Benchmark for α-BaSn(PO4)2

### Band gap
| source | value | notes |
|---|---|---|
| vdW-DF-C09 | 3.50 eV | calculated |
| rev-vdW-DF2 | 4.02 eV | calculated |
| GGA-PBEsol | 3.95 eV | calculated |
| r2SCAN+D3(BJ)-ATM | 4.86 eV | calculated |
| LDA | 3.89 eV | calculated |
| LAK | 4.88 eV | calculated |
| GGA-PBE | 3.67 eV | calculated |
| HSE06 | 5.95 eV | calculated |
| r²SCAN | 4.80 eV | calculated |
| PBE+D3 | 3.71 eV | calculated |
| MVS | 5.25 eV | calculated |
| r2SCAN+rVV10 | 4.83 eV | calculated |
| mBJ | 6.03 eV | calculated |
| GW (G0W0 from r2SCAN) | 7.35 eV | calculated |
| experiment | 3.65 eV | optical gap, UV absorption edge, UV-Vis absorption |

### Density
| source | value | notes |
|---|---|---|
| r2SCAN+rVV10 | 4.44 g/cm³ | calculated |
| GGA-PBE | 4.18 g/cm³ | calculated |
| LDA | 4.55 g/cm³ | calculated |
| GGA-PBEsol | 4.341 g/cm³ | calculated |
| HSE06 | 4.29 g/cm³ | calculated |
| r²SCAN | 4.34 g/cm³ | calculated |
| experiment | 4.369 g/cm³ | single crystal, 298 K, X-ray density, single-crystal X-ray diffraction |

### Volume
| source | value | notes |
|---|---|---|
| GGA-PBE | 14.77 Å³/atom | calculated |
| MACE-MPA-0 (machine-learned potential) | 14.92 Å³/atom | calculated |
| LDA | 13.56 Å³/atom | calculated |
| r2SCAN+rVV10 | 13.9 Å³/atom | calculated |
| CHGNet 0.3.0+D3(BJ) (machine-learned potential) | 14.13 Å³/atom | calculated |
| r²SCAN | 14.2 Å³/atom | calculated |
| SevenNet-0+D3(BJ) (machine-learned potential) | 14.32 Å³/atom | calculated |
| GGA-PBEsol | 14.12 Å³/atom | calculated |
| r2SCAN+D3(BJ)-ATM | 14.02 Å³/atom | calculated |
| vdW-DF-C09 | 13.65 Å³/atom | calculated |
| HSE06 | 14.37 Å³/atom | calculated |
| experiment | 14.13 Å³/atom | 293 K, diffraction |